Calculated properties

## TaLiO2 (No. 194)
r2SCAN results
mean atomic volume: 9.5 Å3/atom

## NaVO2 (I41/amd)
r²SCAN+U results
mean atomic volume: 10.4 Å3/atom

## bismuth trifluoride (BiF3) (No. 148)
r²SCAN+D4 results
mean atomic volume: 21.7 Å3/atom
observed: BiF3 (Fm-3m): volume 12.10 Å³/atom (295 K, diffraction)

## CuTlRb2F6 (No. 225)
r2SCAN results
mean atomic volume: 17.1 Å3/atom